Simulation summary

| compound | space group | case | theory | atomic volume [Å³/atom] | experiment |
|---|---|---|---|---|---|
| magnesium beryllium arsenide MgBe2As2 | P-3m1, No. 164 | - | DFT-r2SCAN | 16 | - |
| cubic Cu3N | - | - | DFT-HSE06 | 14 | volume = 13.87 Å³/atom (diffraction) |
| cadmium oxide CdO | P6_3mc, No. 186 | - | LDA+U | 16 | CdO (Fm-3m): volume = 12.95 Å³/atom (diffraction) |
| indium gallium sulfide InGaS3 | Cmc2_1, No. 36 | -1% axial strain in the [100] direction | MACE-MPA-0+D3(BJ) (machine-learned potential) | 22 | - |
| MgCd2SeTe2 | Cm, No. 8 | pressurized to 8 GPa | PET-MAD-S 1.6 (machine-learned potential) | 28 | - |
| magnesium lead selenide MgPb4Se5 | C2/m, No. 12 | - | SevenNet-l3i5 (machine-learned potential) | 28 | - |
| Cu2PbSeTe2 | Cmc2_1, No. 36 | - | PET-OMat-S (machine-learned potential) | 29 | - |
| MgRuGe2O6 | C2/m, No. 12 | - | DFT-r2SCAN | 11 | - |
| magnesium copper selenide MgCu2Se2 | R-3m, No. 166 | - | DFT-HSE06 | 18 | - |
| BaB2SiSe6 | P1, No. 1 | - | DFT-HSE06 | 23 | - |
| NaLi2AcP2 | P-3m1 | - | DFT-PBEsol | 20 | - |
| TiV2Si2C5 | P3m1, No. 156 | - | DFT-r2SCAN | 11 | - |
| scheelite-type BaWO4 | I4_1/a, No. 88 | - | DFT-PBEsol | 16 | - |
| strontium lead telluride Sr4PbTe5 | I4/m, No. 87 | - | MACE-MPA-0 (machine-learned potential) | 37 | - |
| ordered In0.75Al0.25P0.25As0.75 | Pmm2, No. 25 | pressurized to 4 GPa | DFT (LDA) | 24 | - |
| Hf-Mo compound HfMo | Cmme, No. 67 | - | DFT-r2SCAN | 19 | - |